First-principles data

tetragonal beryllium selenate (space group I-4) | LAK | bulk modulus: 36 GPa
trigonal Ga₂ScN₃ (space group P3m1) | PET-OMat-S (machine-learned potential) | bulk modulus: 149 GPa
rock-salt YSe (space group Fm-3m) | DFT (PBE) | bulk modulus: 79 GPa; vs observed: bulk modulus = 82 GPa (powder, high-pressure energy-dispersive XRD)
cubic Cd₂Zr (space group Fd-3m) | DFT (PBEsol) | bulk modulus: 101 GPa